DFT results

DFT (LDA) predicts that Mn_Sn (site 1 of 2) in tetragonal ordered Sn0.5Ge0.5 (space group #115) (1 in 16) has a density of states within about 0.4 eV of the Fermi level of 0.185 states/eV per atom, a spin polarisation near the Fermi level of 14.43 %, a net spin moment of the cell of 3.765 μB and a largest spin moment on one atom of 3.969 μB. DFT-HSE06 gives neutral In_Ga (site 2 of 3) in rhombohedral ordered In0.25Ga0.75N (space group #160) (32-atom cell) a calculated widest gap near the Fermi level of 1.759 eV and a calculated gap between filled and empty levels of 1.759 eV. In the lab, In0.25Ga0.75N (alloy, wurtzite, P63mc) shows a band gap of 2.71 eV (film, spectroscopic ellipsometry).